Simulation summary

rubidium (Rb) in I41/amd by DFT-PBE => a-axis length 4.732 Å, c-axis length 17.09 Å, calculated density 1.483 g/cm^3, mean NN distance 4.732 Å, minimum nearest-neighbour distance for Rb 4.732 Å [lab value: Rb (body-centered cubic, Im-3m): density 1.532 g/cm³]
Se3SnTeZr, nanosheet by DFT-PBEsol (remark: doubtful) => E_vac − E_F 5.49 eV
PdRu3 in Pm-3m by PET-OMat-S (machine-learned potential) => K_0 264 GPa
rock-salt molybdenum monocarbide by WC => DOS within ~0.2 eV of E_F 0.640 states/eV per atom
nickel monosilicide (NiSi) in Pmmn by WC => volume 11.4 A^3/atom [lab value: NiSi (Pnma): volume 12.10 Å³/atom (diffraction)]
AlVO4 in I-4m2, +0.5% biaxial strain in the (100) plane by PW91 (remark: doubtful) => m_e* 0.43 m_e
CrMoN2 in P3m1, -2% uniaxial strain along [1-100] by PET-OMat-S (machine-learned potential) => volume 9.1 A^3/atom
Ba2NbO6Pb in P4/mmm by DFT (r2SCAN) => calculated density 7.093 g/cm^3, mean NN distance 2.217 Å, a-axis length 6.102 Å, c-axis length 4.217 Å, mean bond length between the Nb site and its 6 nearest neighbours 2.009 Å
As2Na3Sc in Cmmm by PW91 (remark: doubtful: it includes the strain energy of another functional's geometry) => formation energy from the elements -0.47 eV atom⁻¹
AgCuGeTe3 in Cm by DFT-PBEsol => DOS within ~0.2 eV of E_F 0.214 states/eV per atom
CdMg2O3 in C2/m, +1.5% isotropic strain within the (100) plane by PET-OMAD-S (machine-learned potential) => E_strain 3.691 meV atom⁻¹, ⟨σ_∥⟩ (tension positive) 3.584 GPa
L10 FeNi, uniaxial [001] strain of +3%, laterally clamped by MACE-MPA-0 (machine-learned potential) (remark: without LO-TO splitting) => maximum zone-center phonon frequency (no LO-TO splitting) 237 cm⁻¹
LaRu3Si2 in P6/mmm, +1.2% isotropic strain within the (0001) plane by DFT-PBEsol => a-axis length 5.677 Å, c-axis length 3.532 Å, calculated density 8.394 g/cm^3, mean NN distance 2.554 Å, min. Si–1NN distance 2.409 Å, longest Si–neighbour distance in the first coordination sphere 2.409 Å [lab value: unstrained LaRu3Si2 (P6/mmm): a = 5.676, c = 3.558 Å (powder XRD at room temperature)]
CuMn in R-3m by DFT (LDA) (remark: doubtful) => DOS within ~0.2 eV of E_F 1.244 states/eV per atom, avg. Fermi velocity v_F 3.246 10⁵ m/s
6H-SiC in P63mc, started as P63mc by GW (G0W0@PBEsol) => calculated band gap 2.92 eV [lab value: band gap 2.9 eV (6H, 300 K, indirect)]
Ga5PAs4 in R3m, -1% biaxial strain in the (0001) plane by DFT-PBE => calculated minimum direct band gap 0.432 eV [lab value: GaP0.2As0.8 (alloy, F-43m): band gap 1.67 eV (polycrystal, 1e+17 carriers per cm³, 300 K, direct, electroreflectance)]